DFT results

Task: estimate the DFT-HSE06 result for LiYSiO<sub>4</sub> (P2<sub>1</sub>/c).
Answer: heat of formation -3.15 eV/atom

Task: estimate the r2SCAN+rVV10 result for a Ho<sub>3</sub>SnSe<sub>2</sub>(01-13) slab (P-3m1).
Answer: surface energy 0.89 J m⁻²

As measured, the (0001) surface of MoTe2 (P63/mmc) has an ionisation energy of 4.9 eV ((0001) face, photoemission). As measured, MoTe2 (P63/mmc) has an electron affinity of 4.14 eV (film, 5.6 nm, UPS valence edge combined with the Tauc gap).
Q: What does HSE06, as a correction to r2SCAN+rVV10 give for the (0001) surface of 2H-MoTe2 (P63/mmc)?
A: The HSE06-calculated ionization energy (IE) is 5.08 eV and the HSE06 electron affinity is 3.89 eV.

Q: What does r2SCAN+rVV10 give for a CaBe2Ge2-type SrPd<sub>2</sub>Sb<sub>2</sub>(100) slab?
A: The surface energy is 0.88 J m⁻².

Q: What does DFT-HSE06 give for TiSn<sub>15</sub>Te<sub>16</sub> (Im-3m)?
A: The calculated E<sub>g</sub> is 0.00 eV.

Q: What does DFT-r2SCAN give for the (112) surface of tetragonal CeCu6Si2 (cerium copper silicide) (P4/mmm, No. 123)?
A: The r²SCAN adsorption energy of H<sub>2</sub>O is -0.87 eV, the r²SCAN adsorption energy of NH<sub>3</sub> is -1.02 eV and the E<sub>ads</sub>(H<sub>2</sub>O) − E<sub>ads</sub>(NH<sub>3</sub>) (r2SCAN) is 0.146 eV.

Task: estimate the DFT-r2SCAN result for AgCdGaTe<sub>3</sub> (C222<sub>1</sub>).
Answer: calculated E<sub>g</sub> 0.80 eV

Task: estimate the DFT-r2SCAN result for Ruddlesden-Popper Rb<sub>2</sub>SrNb<sub>2</sub>O<sub>7</sub>.
Answer: net magnetization 0.00 μ_B/atom